Simulation summary

* rhombohedral HgGa2Se2 (R-3m): r²SCAN volume per atom 27.6 Å³ per atom
* monoclinic La2Y2PSbBi2 (P2/m): PET-MAD-S 1.6 (machine-learned potential) volume per atom 31.5 Å³ per atom
* tetragonal MnRh2Al3 (P4/mmm): r²SCAN (remark: doubtful) volume per atom 13.4 Å³ per atom
* orthorhombic ZnBiI (Cmcm): LDA volume per atom 33.5 Å³ per atom
* monoclinic ordered Ba0.75Sr0.25C2 (C2): PET-OMat-S (machine-learned potential) volume per atom 22.7 Å³ per atom
* monoclinic Sr2SiF8 (C2/m), ε_[001] = +3%, uniaxial: WC volume per atom 14.4 Å³ per atom
* tetragonal Ba2Y2LiAg3 (I4mm), ε_[001] = -0.5%, uniaxial: PBEsol volume per atom 27.5 Å³ per atom
* WCu3 (Pmm2): r²SCAN volume per atom 12.8 Å³ per atom
* tetragonal In2ZnSiTe4 (I-42m): r²SCAN volume per atom 30.5 Å³ per atom
* orthorhombic PtSbTe (Pmn2_1): PET-OMat-S (machine-learned potential) volume per atom 25.5 Å³ per atom
* tetragonal W2Ni4Al3Ge3 (I4/mmm): r2SCAN+rVV10 volume per atom 13.0 Å³ per atom
* monoclinic MgZn5CdSe7 (Cm): PBEsol volume per atom 23.6 Å³ per atom
* tetragonal SrPbBr4 (P4/mmm): r2SCAN+rVV10 volume per atom 32.8 Å³ per atom
* MgTe (F-43m): PBEsol volume per atom 33.4 Å³ per atom; vs measured: MgTe (P63mc): volume = 33.00 Å³/atom (diffraction)
* rhombohedral Pt3Au2 (R-3m): EAM (force field) volume per atom 16.7 Å³ per atom
* Cu3TaS2Te2 (Cmm2): PBEsol volume per atom 22.5 Å³ per atom